Calculated properties

Compound  Symmetry  System  Functional  Remark  Result  experiment
Li2B4O7  I41cd  -  optB86b-vdW  -  elastic constant C33 46.4 GPa; elastic constant C44 54.3 GPa; elastic constant C66 53.5 GPa  C33 = 55.4 GPa (tetragonal), C44 = 57.3 GPa (tetragonal), C66 = 46.4 GPa (tetragonal)
CsGdHgSe3  Cmcm  geometry from r2SCAN plus rVV10 nonlocal correlation  HISS  -  calculated smallest direct gap 2.70 eV  band gap = 2.53 eV (orthorhombic, single crystal, (001) face)
sphalerite ZnSe  -  -  DFT-PBEsol  -  bulk modulus 65 GPa  bulk modulus = 62.4 GPa (zincblende)
Ba4Ge3S9Cl2  P63  geometry from r2SCAN plus rVV10 nonlocal correlation  TASK  -  calculated bandgap 3.79 eV  band gap = 2.91 eV (hexagonal)
alpha-PdSn2  -  -  PBE+D3  -  length of lattice vector a 6.511 angstrom; lattice parameter c 24.459 angstrom  a = 6.492, c = 24.363 Å (tetragonal, powder XRD)
BaSO4  Pnma  -  rev-vdW-DF2  -  atomic volume 14.4 Å³/atom  volume = 14.44 Å³/atom (diffraction)
ReB4  P63/mmc  -  MS2  -  isotropic modulus of rigidity 210 GPa; isotropic modulus of elasticity E 519 GPa; polycrystalline Poisson's ratio ν 0.238; elastic constant C11 604 GPa; elastic constant C12 139 GPa; elastic constant C13 127 GPa  -
rock-salt NbC  Fm-3m  -  MS2  the same as its TO mode, since it is a metal in this method  LO phonon frequency at Γ 544 1/cm  -